Computed values

crystal  symmetry  case  experiment  functional  remark  result
Pb3CrO6  P21/m, No. 11  -  -  r²SCAN+U  -  calculated density 7.46 g/cm3; energy above the convex hull of competing phases 21 meV/atom
TiGeO4  Cmmm, No. 65  -  -  a learned potential, at 300 K with vibrations, on a structure that the potential relaxed and DFT didn't  -  mean atomic volume at T = 300 K from a machine-learned force field with lattice vibrations 9.84 Å^3/atom
BaMnPF  P4/nmm  -  -  HSE06 hybrid DFT  -  E_form -2.17 eV per atom
Sr4Ti3O10  I4/mmm, No. 139  -  electronic permittivity = 4.7 (powder, infrared reflectivity fit)  r2SCAN meta-GGA  -  optical dielectric constant 5.09; lowest Γ-point optical vibrational wavenumber 56 cm⁻¹; highest Γ-point phonon frequency including LO–TO splitting 751 cm⁻¹
ordered CdTe0.5S0.5  P3m1, No. 156  -  -  strained cells' stresses (r²SCAN+rVV10)  -  longitudinal elastic modulus (AMSET input) 68 GPa
PaCF  R-3m  -  -  r2SCAN meta-GGA  -  bulk modulus 158 GPa
ordered Ge0.25Si0.75  P-4m2, No. 115  -  -  G0W0 from r²SCAN, with spin-orbit coupling where it matters, at 300 K  -  m*_DOS (electrons, G0W0) 0.38 mₑ
BiCd2O2(AsO4)  Cmc21  -  -  r2SCAN meta-GGA  -  V/N 14.2 Å^3/atom
CuBC4N4(111) surface  P-43m, No. 215  -  -  r2SCAN meta-GGA  may be polar  E_surf 0.39 J m⁻²
Bi2Fe2Al2O9  Pbam, No. 55  -  -  r²SCAN+U  -  calculated density 6.20 g/cm3; energy above the convex hull of competing phases 19 meV/atom
hexagonal Sb2Te  P-3m1  wavelength: 633, thickness: 10  -  r²SCAN+rVV10  -  avg. imaginary dielectric constant from band-to-band transitions (800–2500 nm) 49.4
ordered BeSn0.5Ge0.5Sb2  I-4, No. 82  -  -  Boltzmann equation in r²SCAN  -  coherence fraction κC/(κP + κC) at 300 K from r2SCAN BTE calculations 0.22 %; κL anisotropy (max/min) at 300 K from the r²SCAN phonon BTE 1.09; lattice thermal conductivity along the least conductive direction at 300 K (BTE, r2SCAN) 21.34 W m-1 K-1; average frequency-normalised phonon linewidth at 300 K (Boltzmann transport, r2SCAN) 0.45 %; average lattice thermal conductivity at 300 K from the Boltzmann transport equation with r2SCAN 22.63 W m-1 K-1
cubic double perovskite Ba2MgWO6  -  -  highest zone-centre phonon = 817 cm⁻¹ (ordered perovskite, nu1 mode of WO6 octahedron, Raman)  HSE06 hybrid DFT  -  maximum phonon frequency ω_max at Γ (HSE06, no NAC) 832 cm⁻¹; IR intensity of the strongest mode (HSE06) 5566 km/mol per formula unit; total IR intensity per unit volume (HSE06) 73.57 km/mol per Å³; strongest IR line intensity normalized to the sum of all IR intensities, calculated with HSE06 57 %; wavenumber of the most intense infrared band calculated with HSE06 274 cm⁻¹
AgZnGaPo3(010) surface  Cm, No. 8  -  -  r²SCAN+rVV10  -  E_vac − E_VBM 4.88 eV
Ga2Se5  C2/m  -  -  G0W0 from r²SCAN (with r²SCAN's spin-orbit coupling added)  -  calculated lowest direct G₀W₀ quasiparticle gap including SOC 2.34 eV; calculated Eg,dir − Eg (G0W0+SOC) 0.37 eV
BaPt2Sb2  C2/m, No. 12  -  -  r²SCAN+rVV10  -  second-largest principal plasma energy ħω_p as a fraction of the largest 0.99; flat-surface solar absorptance 45 %; light transmittance τv of a layer of thickness 200 nm under daylight illumination 0.00 %; −ε′/ε″ (555 nm) 0.12; reflectance (555 nm) 45 %; polarization contrast in reflectance at 555 nm 16 points